Calculated properties

r2SCAN run on Si3As4 in P-43m, -3% uniaxial strain along [111] finished: volume per atom = 21.2 A^3/atom
PBEsol run on CoCrS2Br2, 2D form finished: net magnetization = 0.50 μB/atom
optPBE-vdW run on PdAg2Se in Cmcm finished: DOS near EF (about ±0.2 eV) = 0.140 states/eV per atom
HSE06 run on Cd2WMoN4 in P-6m2, lattice parameters set to Zn2WMoN4 values finished: calculated energy band gap = 0.53 eV
optB86b-vdW run on AuGa4Sb in R-3m finished: DOS near EF (about ±0.2 eV) = 0.408 states/eV per atom
r2SCAN run on AgInS2 in Pna2_1 finished: median optical transition energy E_med = 5.630 eV
PBEsol run on KTaO3 in Pm-3m, biaxially strained by -0.5% in the (110) plane (remark: doubtful) finished: reciprocal of the direction-averaged inverse hole effective mass = 1.444 m₀
PBEsol run on EuSrTi2O6 in I-42m, at 6 GPa finished: cell length a = 5.396 angstrom, c lattice constant = 7.781 angstrom, calculated density = 6.323 g/cm3, mean distance to the closest neighbouring atom = 2.052 angstrom, shortest Sr–neighbor distance in the first coordination shell = 2.536 angstrom, longest center-to-vertex distance in the Sr coordination polyhedron = 2.939 angstrom
MACE-MPA-0 (machine-learned potential) run on Ti5CuNi2 in P4/mmm finished: bulk modulus K = 127 GPa
PBEsol run on HfPdFeGa in F-43m (remark: not the ground state) finished: elastic constant C12 = 159.3 GPa, elastic constant C44 = 72.41 GPa, maximum site-projected spin moment = 0.975 Bohr magnetons, polycrystalline Poisson's ratio ν (Hill average) = 0.376, longitudinal acoustic velocity (polycrystalline average) = 4.536 km/s, polycrystalline transverse sound velocity = 2.020 km/s
r2SCAN run on PtCuAl2 in Cmme finished: calculated density = 9.444 g/cm3, mean distance to the closest neighbouring atom = 2.580 angstrom, cell length a = 5.418 angstrom, unit cell dimension b = 7.663 angstrom, c lattice constant = 5.296 angstrom, average Pt-site bond length (14 nearest neighbors) = 2.820 angstrom
evGW0@r2SCAN run on N in R-3c, at 2 GPa finished: calculated lowest direct band-gap energy E_dir = 13.34 eV [observed: N2 (Pa-3): optical gap 8.5 eV (film, 6 K, VUV absorption)]